With rVV10, we obtain for TaW$_{3}$S$_{4}$Se$_{4}$ (Imm2, No. 44) (-2.4% equibiaxial strain in (010), other strain components zero) a DOS near E$_{F}$ (about ±0.4 eV) of 0.346 states/eV per atom, an energy difference ΔE with respect to the unstrained lattice of 17.86 meV atom⁻¹ and an average of the two in-plane principal stresses (tension taken as positive) of -6.009 GPa. With DFT-r2SCAN, we obtain for K$_{2}$Ca$_{2}$SbBi (P4mm, No. 99) a shear modulus (VRH average) of 9.86 GPa, a Hill-averaged Young's modulus of 25.24 GPa, a second-order elastic constant C$_{11}$ of 39.14 GPa, a second-order elastic constant C$_{12}$ of 3.70 GPa and a second-order elastic constant C$_{13}$ of 13.81 GPa. Calculations on KAg$_{3}$ZrSe$_{2}$S$_{2}$ (Cmm2, No. 35) (+1% biaxial strain parallel to (001)) with GLLB-SC yield a calculated minimum direct band gap of 3.034 eV. With MACE-MPA-0 (machine-learned potential), we obtain for MoCo$_{2}$CuAl$_{4}$ (R$\bar{3}$m, No. 166) a shear modulus (VRH average) of 58.80 GPa, a Hill-averaged Young's modulus of 157.9 GPa, a second-order elastic constant C$_{11}$ of 257.1 GPa, a second-order elastic constant C$_{12}$ of 125.4 GPa, a second-order elastic constant C$_{13}$ of 110.2 GPa and a second-order elastic constant C$_{33}$ of 297.6 GPa. Calculations on K$_{4}$WO$_{5}$ (I4, No. 79) (+1% biaxial strain parallel to (110)) with DFT-HSE06 yield a V/N of 18 Å³ per atom. With DFT-PBEsol, we obtain for V$_{3}$CuN (Pm$\bar{3}$m, No. 221) (in the Co$_{3}$CuN lattice) a calculated E$_{g}$ of 0.0 eV. Calculations on MoPF$_{6}$ (R$\bar{3}$, No. 148) with MACE-MPA-0 (machine-learned potential) (remark: doubtful: it relaxed to a cell whose proportions differ from the given one's by over 8%) yield a compression modulus of 37 GPa. Calculations on Ag3RuF7 (Cm) with DFT-HSE06 yield a calculated E$_{g}$ of 2.0 eV. Calculations on RhCoNi2Ag2 (Cm) with DFT-r2SCAN (remark: doubtful: it relaxed to a cell whose proportions differ from the given one's by over 8%) yield a DOS near E$_{F}$ (about ±0.2 eV) of 0.802 states/eV per atom, a degree of spin polarisation around E$_{F}$ of -59.19 % and a largest atomic spin magnetic moment of 2.178 μ_B. Calculations on PtAlIn (P4/nmm, No. 129) with DFT-PBEsol yield a V/N of 19 Å³ per atom. With DFT-PBEsol, we obtain for La2ZnIrO6 (#14) (5 GPa) a DOS near E$_{F}$ (about ±0.4 eV) of 0.528 states/eV per atom, a degree of spin polarisation around E$_{F}$ of -28.29 % and a largest atomic spin magnetic moment of 0.505 μ_B. When La2ZnIrO6 (monoclinic double perovskite, P21/c) at ambient pressure is measured, the ordered moment is 0.87 μB (for Ir, 1.8 K, neutron powder diffraction). With DFT-PBEsol, we obtain for Co$_{2}$In$_{3}$Ni$_{2}$ (R3m, No. 160) a heat of formation of 0.4 eV atom⁻¹. With evGW@r²SCAN, we obtain for In$_{2}$F$_{3}$ (C2/m, No. 12) a calculated minimum direct band gap of 4.091 eV and a median optical transition energy of 6.793 eV. Calculations on V$_{2}$RuPt$_{3}$Si$_{4}$ (P$\bar{4}$m2, No. 115) (under 15 GPa pressure) with DFT (LDA) yield a net magnetization of 0.1 μ_B/atom. With HISS, we obtain for Cu$_{6}$AlGe (P4/mmm, No. 123) (in the Cu$_{6}$InGe lattice) a DOS near E$_{F}$ (about ±0.2 eV) of 0.197 states/eV per atom. With DFT-PBEsol, we obtain for Sr4In3AuN4 (I4mm) (+1.5% biaxial strain in the (001) plane) a DOS near E$_{F}$ (about ±0.4 eV) of 0.398 states/eV per atom, an energy difference ΔE with respect to the unstrained lattice of 3.319 meV atom⁻¹ and an average of the two in-plane principal stresses (tension taken as positive) of 1.856 GPa. Calculations on La2MoWN6 (R3) (on the lattice of Lu2MoWN6) with DFT-HSE06 yield a calculated E$_{g}$ of 1.7 eV. Calculations on Hf$_{5}$S$_{4}$ (I4/m, No. 87) with DFT-r2SCAN yield a V/N of 20 Å³ per atom. With DFT-PBEsol, we obtain for Cs4Mg2SnSi (Amm2) a shear modulus (VRH average) of 5.45 GPa, a Hill-averaged Young's modulus of 14.25 GPa, a ν$_{H}$ of 0.307, a v$_{L}$ (polycrystal) of 2.359 km/s and a transverse wave speed c$_{T}$ in a polycrystalline solid of 1.245 km/s. With DFT (LDA), we obtain for Pt$_{3}$CuGe$_{6}$ (R$\bar{3}$m, No. 166) a calculated E$_{g}$ of 0.0 eV. Calculations on RbAgHgSe2 (I-4m2) with DFT-HSE06 yield a calculated E$_{g}$ of 0.9 eV. With HLE16, we obtain for Na3Cu3As2Se2S6 (P1) a harmonic mean of the directional hole effective masses of 1.248 m_0. Calculations on lithium metaarsenite (P4/nmm, No. 129) with HSE06+D3 yield an onset of the high-absorption region (α ≥ 10/μm) of 1.978 eV, a reflectance (589 nm) of 29.51 %, an optical constant n at 589 nm of 3.026, an imaginary part of the refractive index at 589 nm of 0.982, an optical constant n at 193 nm of 1.565 and an imaginary part of the refractive index at 193 nm of 1.361. With r²SCAN+D3(BJ), we obtain for copper metasilicate (Pmma, No. 51) (-2.4% biaxial strain parallel to (001)) (remark: not the ground state; doubtful) a CBM effective mass of 2.11 m_0.